delafossite copper indium oxide | DFT (PBEsol) | cell volume per atom 13.5 A^3/atom [observed: volume 13.60 Å³/atom (diffraction)]
CuAu-ordered AlGaN$_{2}$ in No. 115 | DFT (PBEsol) | B$_{0}$ 194 GPa
hcp magnesium metal in No. 194, under 4 GPa pressure | DFT (PBE) | ab-plane ρ × λ 9.867 10⁻¹⁶ Ω m² | ρ × λ parallel to the c axis 9.044 10⁻¹⁶ Ω m²
B3 aluminium phosphide, +1.2% equibiaxial strain in (001) | PET-MAD-S 1.6 (machine-learned potential) | cell volume per atom 20.8 A^3/atom
CoAuAl2 in Fm-3m | PET-OMat-S (machine-learned potential) | cell volume per atom 14.1 A^3/atom
zinc-blende ZnS in F-43m, +0.75% uniaxial strain along [111] | HSE06@PBE | calculated band gap 3.38 eV [observed: unstrained ZnS (zincblende, F-43m): band gap 3.8 eV (direct)]
gallium(III) phosphide (GaP), -0.75% equibiaxial strain in (001) | DFT (PBE) (remark: doubtful) | electron effective mass 0.10 m_0 [observed: GaP (F-43m): electron mass 0.25 m_e (n-type, cyclotron mass, B along [100], pulsed-field cyclotron resonance)]
AlSc$_{2}$N$_{3}$ in No. 164 | DFT-LDA | cell volume per atom 9.9 A^3/atom
Nb$_{2}$CAs MAX phase | MACE-MPA-0 (machine-learned potential) | formation enthalpy -0.65 eV/atom
Ga2AsN in P-4m2 | DFT (PBEsol) | cell volume per atom 16.4 A^3/atom
SrCa3S4 in Pm-3m | PET-MAD-S 1.6 (machine-learned potential) | formation enthalpy -2.47 eV/atom
Al$_{3}$PAsSb in No. 44 | DFT (PBEsol) (remark: doubtful) | static ε$_{r}$ 12.2
B$_{2}$NP in No. 115 | GFN1-xTB (tight binding) (remark: without LO-TO splitting) | top zone-centre optical mode 909 cm-1
hcp Cd in P63/mmc, at 3 GPa | PBEsol+D3(BJ) | calculated band gap 0.00 eV [observed: Cd (P63/mmc) at ambient pressure: band gap 0 eV (a metal, no gap)]
VLu$_{2}$PO$_{8}$ in No. 119 | HSE03 | calculated band gap 4.36 eV
indium(III) phosphide (InP), -1% equibiaxial strain in (111) | DFT (PBEsol) (remark: without LO-TO splitting) | top zone-centre optical mode 302 cm-1 [observed: unstrained InP (zincblende, F-43m): highest zone-centre phonon 308.2 cm⁻¹ (4.2 K, quoted from earlier work)]
AlInN$_{2}$ in No. 26 | PET-OMat-S (machine-learned potential) | cell volume per atom 13.1 A^3/atom
B$_{3}$N$_{2}$P in No. 119 | PET-OMAD-S (machine-learned potential) | minimum optical phonon frequency ω$_{min}$ at the Γ point (imaginary modes negative) 358.1 cm-1 | average lattice thermal conductivity at 300 K 199.4 W m⁻¹ K⁻¹ | κ$_{L}$ perpendicular to c at 300 K 228.7 W m⁻¹ K⁻¹ | isotopically pure lattice thermal conductivity κ$_{pure}$ at 300 K, averaged over x, y and z 224.4 W m⁻¹ K⁻¹
IrAgCu2 in I-4m2 | MACE-MPA-0 (machine-learned potential) (remark: without LO-TO splitting) | top zone-centre optical mode 200 cm-1
AlB2-type niobium diboride in No. 191 | DFT-LDA | density of states within about 0.2 eV of the Fermi energy 0.340 states/eV per atom | mean magnitude of the group velocity on the Fermi surface 8.241 10⁵ m/s
NbVCB in No. 160 | DFT (PBEsol) | ρ(300 K) 36.4 μΩ·cm
rutile stannic oxide in No. 136, -2.4% equibiaxial strain in (001) | DFT (PBEsol) | single-crystal elastic constant C13 168.5 GPa | single-crystal elastic constant C33 404.9 GPa | single-crystal elastic constant C44 98.53 GPa | ΔE vs. the undeformed cell 13.62 meV per atom | ⟨σ$_{∥}$⟩ (tension positive) -7.408 GPa | Poisson's ratio (Hill) 0.328 [observed: unstrained SnO2 (P42/mnm): C13 156 GPa (single crystal, ultrasonic pulse superposition), C44 103.7 GPa (single crystal), Poisson's ratio 0.29 (298 K); unstrained SnO2 (cassiterite (rutile structure), P42/mnm): C33 449.6 GPa (298 K)]
NbLaSe$_{4}$ in No. 15 | r2SCAN meta-GGA | average Se-site bond length (first coordination sphere) 2.537 Å
zinc-blende mercuric selenide in No. 216 | DFT (PBEsol) | polycrystalline P-wave velocity 2.974 km s⁻¹ | transverse wave speed c$_{T}$ in a polycrystalline solid 1.345 km s⁻¹ | θ$_{D}$^el 146.9 K [observed: Debye temperature 151 K (from elastic constants, 10 MHz pulse-echo elastic constants)]
rock-salt strontium telluride, +3.6% equibiaxial strain in (111) | PBEsol on HSE06 bands+SOC | orientation-averaged electron mobility at 300 K 60.65 cm²/Vs | average electron mobility in the strained plane at 300 K 60.52 cm²/Vs | electron mobility μ$_{e}$ normal to the strain plane at 300 K 60.91 cm²/Vs | Tr(μ$_{h}$)/3 at T = 300 K 60.83 cm²/Vs | 300 K average hole mobility in the plane of the applied strain 51.51 cm²/Vs | p-type carrier mobility at 300 K, perpendicular to the plane of applied strain 79.47 cm²/Vs
Nb$_{2}$TaTi in No. 99, in the TiTaW$_{2}$ lattice | r2SCAN meta-GGA (remark: doubtful) | phonon resistivity ρ$_{ph}$ perpendicular to c at T = 300 K 36.34 μΩ·cm | c-axis resistivity due to electron-phonon scattering at 300 K 54.78 μΩ·cm | electron-phonon coupling parameter 1.844 | 300 K electron mean free path 1.393 nm
GaBP$_{2}$ in No. 156, +1% equibiaxial strain in (0001) | DFT (PBEsol) | cell length a 3.522 Å | lattice constant c 5.892 Å | density ρ 3.739 g cm⁻³ | mean nearest-neighbour distance 2.082 Å | shortest Ga–X distance (X in the first shell) 2.256 Å | longest Ga bond length in the first coordination shell 2.335 Å
magnesium orthogermanate (Mg$_{2}$GeO$_{4}$) in No. 227, (001)-plane biaxial strain: +2.25%, cell clamped out of plane | DFT (PBEsol) | ΔE vs. the undeformed cell 11.12 meV per atom | ⟨σ$_{∥}$⟩ (tension positive) 7.903 GPa
InSc$_{2}$N$_{3}$ in No. 139, (001)-plane biaxial strain: +1.5%, cell clamped out of plane | r²SCAN+rVV10 (remark: doubtful) | directionally averaged hole effective mass (harmonic mean) 0.396 m_0
CuSn$_{2}$ in No. 164 | DFT (PBEsol) | formation enthalpy 0.07 eV/atom
AlB2-type scandium diboride, shear strain of +2.25% between the [11$\bar{2}$0] and [1$\bar{1}$00] directions | DFT (PBEsol) | ρ(300 K) 7.9 μΩ·cm [observed: unstrained ScB2 (P6/mmm): resistivity 15 μΩ cm (295 K)]
iridium (Ir), uniaxially strained by +3.6% along [001] | DFT (PBEsol) | density ρ 22.34 g cm⁻³ | mean nearest-neighbour distance 2.683 Å | shortest Ir–X distance (X in the first shell) 2.683 Å | longest Ir bond length in the first coordination shell 2.745 Å | average strain perpendicular to the loading direction -0.923 % [observed: unstrained Ir (fcc, Fm-3m): density 22420 kg/m³ (290 K)]